1. Zr<sub>2</sub>TiC in P6<sub>3</sub>/mmc, (0001) biaxial strain, ε = -1.6%: LDA density of electronic states g(E) within roughly 0.2 eV on either side of the Fermi level 0.634 states/eV per atom
2. cubic NbN: GGA-PBEsol cell volume per atom 10.5 Å3/atom; vs measured: volume = 10.50 Å³/atom (diffraction)
3. Mo<sub>2</sub>S<sub>2</sub>SeTe in P3m1: PBE+D3(BJ) formation energy from the elements -0.69 eV per atom
4. BiSbSTe<sub>2</sub>, free-standing 2D crystal: GGA-PBEsol (remark: doubtful) electron affinity 4.12 eV
5. α-Si<sub>3</sub>N<sub>4</sub> in P31c, (0001) biaxial strain, ε = +1.6%: vdW-DF-cx hole effective mass m<sub>h</sub>* harmonically averaged over directions 1.281 m_e
6. Zr<sub>3</sub>Si<sub>3</sub>N<sub>8</sub> in R3, +0.8% [0001] uniaxial strain: HSE06@PBE calculated electronic band gap 3.79 eV
7. PtNi<sub>3</sub>Ge<sub>2</sub>Si<sub>2</sub> in Pm, (001) biaxial strain, ε = +0.75%: GGA-PBE maximum first-shell bond length around platinum 2.944 Å, lattice strain Δd/d<sub>0</sub> of the (001) planes -0.730 %
8. NiSiBr<sub>6</sub> in P4/mmm: rev-vdW-DF2 density of electronic states g(E) within roughly 0.2 eV on either side of the Fermi level 0.938 states/eV per atom
9. Mo<sub>2</sub>CoNiSi<sub>2</sub> in R-3m: GGA-PBE density of electronic states g(E) within roughly 0.2 eV on either side of the Fermi level 0.660 states/eV per atom
10. cinnabar (HgS) in P3<sub>2</sub>21: rev-vdW-DF2 cell volume per atom 24.4 Å3/atom; vs measured: volume = 23.55 Å³/atom (diffraction)
11. Bi2Te3, sheet, +2% biaxial strain in its plane: PBE+D3(BJ) elastic strain energy 5.921 meV per atom, average in-plane stress (tensile positive) 1.378 N/m
12. MnHfO<sub>3</sub> in R3c, (0001) biaxial strain, ε<sub>∥</sub> = +1.5%, ε<sub>⊥</sub> = 0: GGA-PBE maximum atom-resolved spin moment 4.400 Bohr magnetons, mean in-plane stress (negative in compression) 5.957 GPa
13. ScTiAl<sub>2</sub>O<sub>6</sub> in P-3m1: PET-OMat-S (machine-learned potential) minimum optical phonon frequency ω<sub>min</sub> at the Γ point (imaginary modes negative) 125.2 cm-1
14. HfGeO<sub>4</sub> in Cmmm: PBE+U hole effective mass m<sub>h</sub>* harmonically averaged over directions 1.771 m_e, G<sub>VRH</sub> 108.8 GPa, VRH Young's modulus 277.5 GPa, ν (Hill average) 0.275, polycrystalline longitudinal elastic wave velocity v<sub>l</sub> 6.748 km s⁻¹
15. Ga<sub>3</sub>AlAs<sub>4</sub> in Cm, under uniaxial strain of +4.5% in the [001] direction, other dimensions fixed: PET-OMat-S (machine-learned potential) elastic strain energy 15.53 meV per atom, uniaxial stress (tension positive) 4.514 GPa
16. FeNi3B2 in Fmm2, +3% uniaxial strain along [010]: GGA-PBEsol (remark: not the ground state) calculated electronic band gap 0.00 eV